Simulation summary

optPBE-vdW run on Nb₈Te₃ (space group R3̄m, No. 166) finished: average volume per atom = 20.3 Å^3/atom
PET-MAD-S 1.6 (machine-learned potential) run on B2 RuAl (space group Pm-3m) finished: average volume per atom = 13.2 Å^3/atom; vs observed: volume 13.39 Å³/atom (diffraction)
MACE-MPA-0 (machine-learned potential) run on Ca2CdO3 (space group P-3m1) finished: average volume per atom = 13.9 Å^3/atom
r²SCAN run on TiNb2Ge (space group Cmcm) finished: average volume per atom = 16.7 Å^3/atom
optB86b-vdW run on SiS₂ (space group P6₃22, No. 182) finished: average volume per atom = 28.0 Å^3/atom; vs observed: SiS2 (I-42d): volume 21.34 Å³/atom (diffraction)
SevenNet-0 (machine-learned potential) run on Pb₂MgGeS₄ (space group Pmm2, No. 25) finished: average volume per atom = 23.4 Å^3/atom
GGA-PBEsol run on BeHgGe₂As₄ (space group Ama2, No. 40) finished: average volume per atom = 22.3 Å^3/atom
r2SCAN+SOC run on InGa₂ (space group I4/mmm, No. 139) finished: average volume per atom = 20.7 Å^3/atom
r²SCAN run on VGa12 (space group Im-3) (remark: doubtful) finished: average volume per atom = 16.8 Å^3/atom
GGA-PBEsol run on Pb5Se4Te (space group I4/mmm) finished: average volume per atom = 29.5 Å^3/atom
EAM (force field) run on MoW₆ (space group C2/m, No. 12), at p = 12 GPa finished: average volume per atom = 15.3 Å^3/atom
GGA-PBEsol run on Ba₂SrIn₂As₄ (space group C2/m, No. 12), +0.8% biaxial strain parallel to (001) finished: average volume per atom = 29.4 Å^3/atom
GGA-PBEsol run on Au₄Ga (space group I4̄2m, No. 121) finished: average volume per atom = 18.3 Å^3/atom
rVV10 run on C₁₂H₄N₂S₂ (space group P1̄, No. 2) finished: average volume per atom = 12.1 Å^3/atom; vs observed: volume 12.47 Å³/atom (150 K, diffraction)
r²SCAN run on Zn₃Cu₃S₅Se (space group P1, No. 1) finished: average volume per atom = 18.9 Å^3/atom
r2SCAN+D3(BJ) run on Lu2Se3 (space group R-3m) finished: average volume per atom = 28.3 Å^3/atom
AM05 run on CsCl-type RhIn (space group Pm3̄m, No. 221), +1% biaxial strain parallel to (110) finished: average volume per atom = 16.3 Å^3/atom; vs observed: unstrained RhIn (Pm-3m): volume 16.32 Å³/atom (diffraction)
optB88-vdW run on Ge₃Se₂Te (space group P3m1, No. 156) finished: average volume per atom = 26.4 Å^3/atom
BEEF-vdW run on LaCo6As2 (space group P4/mmm) finished: average volume per atom = 14.8 Å^3/atom
r²SCAN run on PbAgTeF (space group P4/nmm, No. 129) finished: average volume per atom = 22.6 Å^3/atom
PET-OMAD-S (machine-learned potential) run on Ta2NiPt (space group Pmm2), at 2 GPa finished: average volume per atom = 14.9 Å^3/atom
r2SCAN+D3(BJ) run on CO₂ (space group R3̄c, No. 167), at p = 1 GPa finished: average volume per atom = 12.6 Å^3/atom; vs observed: CO2 (Pa-3) at ambient pressure: volume 14.82 Å³/atom (150 K, diffraction)
GGA-PBEsol run on PbZnSnS₃ (space group P3m1, No. 156) finished: average volume per atom = 21.7 Å^3/atom
PET-OMat-S (machine-learned potential) run on Cu₂CdSnSeTe₃ (space group Ama2, No. 40) finished: average volume per atom = 29.6 Å^3/atom